Computed values

Our DFT code (LDA, rigid bands) run on CH3/Ge1Si1Ge1/H stack (strain −2%, electron sheet density 9E12 cm-2) finished: Stark-induced change in the band gap = 0 meV, capacitive equivalent oxide thickness (CET) = 1.68 nm
r²SCAN+rVV10 run on NiScThN3 (Imm2) finished: density ρ = 8.42 g/cm^3, energy above the convex hull of competing phases = 122 meV/atom, E_coh per atom = 6.36 eV/atom
vdW-DF-cx run on Rb2Sn2O3 (R-3m) finished: ΔHf = -1.51 eV/atom
VASP (PBEsol with hybrid band edges) run on 10^20.45 cm⁻³ Ga-doped germanium grown at a temperature of 450 °C (remark: in holes, at the solubility limit) finished: doping limit in cm⁻³ (log10) = 20.19
PBE run on Ca2AuN(021) surface (Cmcm, #63) finished: surface formation energy = 0.70 J/m2
Our DFT code (PBE) run on cation-first junction between AlGaIn2As4 and underlying AlGaAsSb held at +0.7% strain (remark: positive if it keeps its carrier in the second material) finished: VBM offset = 0.247 eV, CBO = -0.292 eV
PBE run on LaB6(111) surface (Pm-3m, #221) finished: electron work function = 3.91 eV [experiment: work function 2.8 eV (single crystal, (111) face, 300 K, field-emission retarding potential)]
r2SCAN run on CaPt (Pm-3m), (110) surface finished: surface formation energy = 0.88 J/m2
band alignment (HSE06, as a correction to r²SCAN+rVV10) run on vacancy-ordered double perovskite Cs2ZrBr6(111) surface (Fm-3m, #225), against: CdTe finished: conduction-band discontinuity with respect to CdTe (HSE06 hybrid functional, lowest-energy surface) = 1.05 eV, VBO for holes coming from CdTe (HSE06, most stable face) = 1.22 eV, HSE06 limiting barrier height for carriers from CdTe = 1.05 eV
r2SCAN run on Tl2SnF6 (P-3m1, #164) finished: net magnetic moment μ = 0.00 μ_B/atom
r2SCAN run on AcTcSi (P4/nmm, #129) finished: net magnetic moment μ = 0.00 μ_B/atom
r²SCAN, of the electrons alone, at long wavelengths run on GaAlO3 (Pna21, #33) finished: refractive index = 1.851, linear birefringence = 0.012
VASP (PBEsol) run on ZnTe with 1% ZnSe, doped with 10^15.4 cm⁻³ P and 10^16 cm⁻³ Cl, grown at 475 °C with anion share 0.45 finished: common logarithm of the number of holes per cubic centimeter = 16.85, EA − EV = 0.0453 eV, log10 of the solubility limit in cm⁻³ = 19.15, supersaturation expressed as a chemical potential difference = 0.348 eV
PBEsol, at the ground state's structure run on Sr-åkermanite (Sr2MgSi2O7) finished: estimated energy of the trivalent cerium 5d state below the bottom of the conduction band = 0.38 eV
a learned potential, on a structure that the potential relaxed and DFT didn't run on Cd2SbPO6 (P21, #4) finished: MLIP-relaxed volume (no DFT relaxation) = 13.50 A^3/atom, E_f (MLIP energy and geometry, not DFT-relaxed) = -1.910 eV/atom, ΔE_MLIP vs. competing phases (MLIP-relaxed, not DFT-relaxed) = -3 meV/atom
PBE run on C15 YPt2 finished: cell volume per atom = 19.0 A^3/atom [experiment: volume 18.34 Å³/atom (diffraction)]
r²SCAN+rVV10 run on CsAcTe2 (R-3m, #166) finished: density ρ = 5.60 g/cm^3, energy above the convex hull of competing phases = -108 meV/atom, E_coh per atom = 4.19 eV/atom
r²SCAN+rVV10 run on RbSiN2H(010) surface (Cmce, #64) finished: surface formation energy = 0.28 J/m2
r2SCAN run on Ca2HgTh3N4 (R-3m) finished: density ρ = 8.89 g/cm^3, energy above the convex hull of competing phases = 78 meV/atom, E_coh per atom = 5.55 eV/atom, N(EF) = 0.44 per eV per atom
PBEsol run on LaZrBi (I4/mmm, #139) finished: ΔHf = -0.63 eV/atom
r²SCAN+rVV10 run on PbHfF8 (Cmmm, #65) finished: calculated VBM–CBM gap = 2.96 eV
r2SCAN run on NbPtSi (Pnma) finished: cell volume per atom = 15.2 A^3/atom [experiment: volume 15.00 Å³/atom (diffraction)]
vdW-DF-cx run on LaHCl (R-3m, #166) finished: net magnetic moment μ = 0.00 μ_B/atom
HSE06 defect energies with mass action run on WSe2, doped with 10^20.7 cm⁻³ Nb, grown at 1100 °C with anion share 0.55 finished: common logarithm of the number of holes per cubic centimeter = 20.70, log10 of the solubility limit in cm⁻³ = 21.03, supersaturation expressed as a chemical potential difference = -0.228 eV
HSE (33% exact exchange) defect energies in mass action run on SnO, doped with 10^17.5 cm⁻³ Tl, grown at 400 °C with anion share 1 (remark: in holes, at the solubility limit) finished: doping limit in cm⁻³ (log10) = 18.31
G₀W₀@r²SCAN run on Na5Sc3O6F2 (R-3m, #166) finished: lowest direct r2SCAN+G0W0 bandgap = 7.59 eV, minimum direct gap minus fundamental gap from G0W0 on top of r2SCAN = 0.44 eV
r²SCAN+U run on CrVO5 (P4/n, #85) finished: maximum magnetic moment on an individual atom = 0.78 μ_B, magnetization = 0.00 T, FM stabilisation energy against the most favourable competing order = -8 meV per magnetic atom
r2SCAN run on Gd3O4Br (P4/mmm, #123) (remark: the magnetic order is undecided) finished: maximum magnetic moment on an individual atom = 6.89 μ_B, magnetization = 0.57 T, FM stabilisation energy against the most favourable competing order = -4 meV per magnetic atom
r²SCAN+rVV10 run on PbMgF6 (R-3, #148) finished: CBM effective mass = 0.84 mₑ
PBE barriers and bonds in kinetic Monte Carlo run on Pd/Rh(100) (T = 410 K, F = 0.2 ML/s) finished: log₁₀ of the island density N in cm⁻² = 12.70, bare area fraction of the seed at θ = 1 ML = 18.3 %
r2SCAN run on Ac2CoRu3B4(11-1) surface (C2, #5), nonmagnetic calculation finished: surface formation energy = 1.34 J/m2
r2SCAN run on BaCrBeP2 (I-4m2) finished: net magnetic moment μ = 0.00 μ_B/atom